First-principles data

YSn3 [I4/mmm]
functional: PBEsol
compression modulus: 62 GPa

InB2N3 [P6_3/m], 2 GPa
functional: rVV10
volume: 11 Å³ per atom

Y2CoPt [P4/mmm], using the Y2CoNi cell parameters
functional: PBEsol+DMFT
maximum long-time d-shell magnetic moment in the paramagnetic phase: 0.612 μB
largest equal-time local magnetic moment of any d shell: 1.535 μB
mass enhancement factor: 1.977

RbCuCaS2 [Cmme]
functional: r2SCAN
hole effective mass (harmonic mean over directions): 1.988 mₑ

NiSe2 [C2/m], +1.2% (001) biaxial strain
functional: r2SCAN
maximum distance from Ni to its first-shell neighbors: 2.536 Å
lattice strain Δd/d_0 of the (001) planes: -1.215 %

C16H16N2S4 [P-1]
functional: rVV10
remark: doubtful
CBM effective mass: 4.78 mₑ

BeHg2Zn2S5 [C2221]
functional: PET-OMAD-S (machine-learned potential)
VRH shear modulus G: 26.45 GPa
E_Hill: 70.64 GPa
Voigt-Reuss-Hill Poisson ratio ν_VRH: 0.335
longitudinal sound speed in the polycrystalline material: 4.303 km s⁻¹
aggregate shear-wave velocity V_S: 2.143 km s⁻¹
Debye temperature from elastic constants: 262.8 K

ReFe2Si3 [Cmmm], using the MnFe2Si3 cell parameters
functional: HSE12s
calculated E_g: 0.0 eV

NaScSe2 [P3m1]
functional: LDA
hole effective mass (harmonic mean over directions): 0.378 mₑ

NbW4Mo2 [Cm]
functional: PBEsol
D(E) averaged from about 0.2 eV below to about 0.2 eV above E_F: 0.425 states/eV per atom

SnNbSe4 [C2/m]
functional: r2SCAN+rVV10
density: 5.735 g cm⁻³
mean nearest-neighbour (NN) spacing: 2.628 Å
a: 12.57 Å
lattice constant b: 3.660 Å
unit-cell parameter c: 6.723 Å
β (conventional cell): 98.98 degrees

Zr7PtSi8 [Cm]
functional: HSE06
calculated E_g: 0.0 eV

Pb3CdBi [P2_1/m], using the In3CdBi cell parameters
functional: PBEsol
calculated E_g: 0.0 eV

K2Sn2O5 [C2/m]
functional: PBEsol
calculated direct gap E_g,dir: 1.351 eV

MnZn [P4/mmm]
functional: MACE-MPA-0 (machine-learned potential)
volume: 14 Å³ per atom
measured: MnZn (Pm-3m): volume = 14.47 Å³/atom (diffraction)

Pb2ZrSnO6 [Pmm2], +2% biaxial strain in (001), no Poisson relaxation
functional: PBEsol
remark: doubtful
hole effective mass (harmonic mean over directions): 1.747 mₑ

MnCu2Ga [F-43m]
functional: LDA
D(E) averaged from about 0.2 eV below to about 0.2 eV above E_F: 0.501 states/eV per atom
⟨v_F⟩: 5.032 10⁵ m/s
spin polarization around the Fermi energy: -23.48 %
largest local spin magnetic moment μ_spin: 2.822 μB
ΔE relative to Fm-3m: -4.32 meV atom⁻¹

ordered LaIn0.5Ga0.5CO [P3m1]
functional: PBEsol
Debye temperature from elastic constants: 394.3 K

NiAs-type BaO [P63/mmc]
functional: HSE06
onset energy of strong light absorption (abs. coeff. 10/μm): 4.984 eV
R(589 nm): 11.61 %
n at 589 nm: 2.034
absorption index k at 589 nm: 0.000
n at 193 nm: 2.278
absorption index k at 193 nm: 0.819
measured: BaO (rock-salt, Fm-3m): refractive index = 1.98 (at 589 nm)

YScAl4 [Pmma]
functional: PBEsol
calculated E_g: 0.0 eV

LiYbTe2 [R-3m]
functional: DSH
remark: 4f levels left out
calculated E_g: 1.8 eV

FeGeAl [I4mm]
functional: RPA@PBEsol
remark: doubtful: it includes the strain energy of another functional's geometry
formation energy: -0.1 eV atom⁻¹

BaFeO2H [P4/mmm], 120° spin spiral
functional: LDA
magnetic moment: 0.0 μB/atom

ZrMnGe [P-62m]
functional: PET-OMat-S (machine-learned potential)
remark: without LO-TO splitting
highest-frequency Γ mode without LO–TO splitting: 281 cm-1

Fe3CoSi4 [R3]
functional: PBEsol
magnetic moment: 0.2 μB/atom

KMgBiI6 [P312]
functional: r2SCAN
VRH shear modulus G: 5.27 GPa
E_Hill: 13.80 GPa
c11: 26.29 GPa
c12: 12.62 GPa
c13: 7.92 GPa

FeCo2Ga3 [P4/mmm], +2% (001) biaxial strain
functional: PBEsol
D(E) averaged from about 0.2 eV below to about 0.2 eV above E_F: 0.690 states/eV per atom
spin polarization around the Fermi energy: -25.10 %
largest local spin magnetic moment μ_spin: 0.217 μB
mean biaxial stress (tension positive): 5.688 GPa

Ni2AgSn6 [C2/m]
functional: r2SCAN
mean bond length between the Ni site and its 9 nearest neighbours: 2.754 Å

Te2Se [P6_3mc], +3% strain applied along the [0001] axis
functional: HSE06+D3
CBM effective mass: 0.12 mₑ

WPd5Te [P4/mmm]
functional: r2SCAN
volume: 17 Å³ per atom

RuAl2 [Pnma]
functional: HSE06
volume: 14 Å³ per atom

D1a WNi4
functional: PET-OMat-S (machine-learned potential)
formation energy: -0.1 eV atom⁻¹